crystal, symmetry, experimental value, theory, volume V after geometry optimisation with a machine-learned force field [Å³ per atom], ML-potential energy of formation for structures optimised with the same potential [eV/atom], ΔE_MLIP vs. competing phases (all phases MLIP-relaxed) [meV/atom]
tetragonal NbFeO₄, I4̄m2, NbFeO4 (P2/c): volume 10.82 Å³/atom (diffraction), "the learned potential PET-OMATPES, at its own relaxed structure and not DFT's", 12.54, -2.190, 113
hexagonal Cr₃CsTe₃, P6₃/m, -, "the learned potential PET-OMATPES, at its own relaxed structure and not DFT's", 27.54, -0.489, 177
Li2Cu6S5, R-3m, -, "the learned potential PET-MAD, at its own relaxed structure and not DFT's", 15.36, -0.487, 61
triclinic CoCuCs₃O₅, P1, -, "the learned potential PET-OMATPES, at its own relaxed structure and not DFT's", 22.30, -1.267, 32